Pr2MgGe2 (P4/mbm): theory against experiment

Volume: calculated: DFT-r2SCAN 25 Å³/atom; DFT-PBE 25.18 Å³/atom | expt.: 24.42 Å³/atom (diffraction)